Calculations on Na₃Al₅P₆ (space group P31m) with r²SCAN+rVV10 yield a formation enthalpy of -0.68 eV atom⁻¹.

With GGA-PBE, we obtain for Bi₂Te₃ (bismuth telluride) (space group Fddd) a volume of 37.9 Å³ per atom. Experimentally, Bi2Te3 (R-3m) has a volume of 33.95 Å³/atom (diffraction).